Simulation summary

Tm5ZrMnCo9Si2 (R3m, No. 160) by DFT (r2SCAN) (remark: 4f moments left out; the magnetic order is undecided) → magnetic moment per atom 0.00 Bohr magnetons per atom
NaCoTaO4 (P2_1/c, No. 14) by r2SCAN+U → formation energy per atom -2.44 eV/atom
CuFeHf2O6 (Pc, No. 7) by r2SCAN+U → ρ 7.99 g cm⁻³, energy relative to competing phases 61 meV per atom, density of states at the Fermi level 0.04 per eV per atom
Sr2ScO3Cl (P-42_1m, No. 113) by r2SCAN+rVV10 → formation energy per atom -3.40 eV/atom
Rb2PuCl6 (Fm-3m, No. 225) by HSEsol → calculated electronic band gap 3.18 eV
CdSnSb2 (I-42d) by hybrid DFT (HSE06) → calculated lowest direct bandgap 0.18 eV, calculated E_gap with SO coupling 0.00 eV
Cu4WSe5 (P-1, No. 2) by r2SCAN+rVV10 → magnetic moment per atom 0.00 Bohr magnetons per atom
B2 ScCo by DFT (r2SCAN) → formation energy per atom -0.29 eV/atom
Zn4Sn5Sb6Te (F-43m) by r2SCAN+rVV10 → atomic volume 31.1 Å³/atom
Lu8Cu4Mn3FeO20 (Pm, No. 6) by r2SCAN+U → modulus of rigidity (G) 47 GPa, Young's modulus (Y) 128 GPa
LaInGa2O6 (P-31m, No. 162) by DFT (r2SCAN) → magnetic moment per atom 0.00 Bohr magnetons per atom
Nd2Se3 (Pnma, No. 62), non-spin-polarized by DFT (r2SCAN) → atomic volume 26.9 Å³/atom
HfNb2O7 (Cm, No. 8) by r2SCAN+rVV10 → ρ 5.64 g cm⁻³, energy relative to competing phases 60 meV per atom, energy of cohesion 7.17 eV/atom
CrTi3Se6S2 (R-3m, No. 166) by r2SCAN+rVV10 → calculated electronic band gap 0.00 eV
antifluorite Sr2Si by hybrid DFT (HSE06) → calculated lowest direct bandgap 0.77 eV
Bi2O3 (C2/c, No. 15) by DFT (r2SCAN) → bulk modulus K 61 GPa; vs experiment: Bi2O3 (alpha, monoclinic, P21/c): bulk modulus = 85.4 GPa (powder, 300 K, high-pressure synchrotron XRD)
LaNi2O3(NO2) (P2_1, No. 4) by r2SCAN+U → largest atom-resolved magnetic moment 1.66 μB, net magnetization 0.00 T, FM stabilisation energy against the most favourable competing order -90 meV per magnetic atom
MgVSe2 (Pmma) by r2SCAN+rVV10 → modulus of rigidity (G) 47 GPa, Young's modulus (Y) 117 GPa
VPdAu (Pmmn), element: Pd by r2SCAN, initial state alone → mean initial-state Pd 3d5/2 core-level binding energy 335.78 eV, site-to-site spread (max − min) of Pd 3d5/2 binding energies in the initial-state approximation 0.00 eV
Rb2PbSn (C2/c, No. 15) by r2SCAN+rVV10 → magnetic moment per atom 0.00 Bohr magnetons per atom
KAgI2 (P-421m) by r2SCAN+rVV10 → bulk modulus K 14 GPa
Y2FeSn4 (Amm2, No. 38) by DFT (r2SCAN) → magnetic moment per atom 0.00 Bohr magnetons per atom
KTc4O8 (C2/m, No. 12), non-spin-polarized by DFT (r2SCAN) → atomic volume 11.4 Å³/atom
(BF3)(PF3) (P2_12_12_1, No. 19) by r2SCAN+rVV10 → calculated lowest direct bandgap 6.49 eV
GeW2O7 (P2_1, No. 4) by r2SCAN+U+rVV10 → calculated lowest direct bandgap 1.09 eV
Na2Ta4O11 (R-3c) by r2SCANh → formation energy per atom -3.01 eV/atom
Cs3RbPb2Sn2 (Cc, No. 9), start: r²SCAN by GW (G0W0@r2SCAN) → calculated electronic band gap 1.55 eV
ZrReSi (Pnma), (210) surface by DFT (r2SCAN) → workfunction 4.34 eV
CaCuZnMnSe4 (Pm) by DFT (r2SCAN) → ρ 4.80 g cm⁻³, energy relative to competing phases 87 meV per atom, energy of cohesion 3.60 eV/atom
MgNi10Fe14O32 (C2/m, No. 12) by DFT (r2SCAN) → bulk modulus K 195 GPa
Mn7OsIr2Ga2 (P-4m2, No. 115) by DFT (r2SCAN) → largest atom-resolved magnetic moment 3.70 μB, net magnetization 0.23 T, absolute spin polarisation at the Fermi level 9 %, FM stabilisation energy against the most favourable competing order -249 meV per magnetic atom
CuMnCrO4 (Imma) by r2SCAN+U → modulus of rigidity (G) 70 GPa, Young's modulus (Y) 186 GPa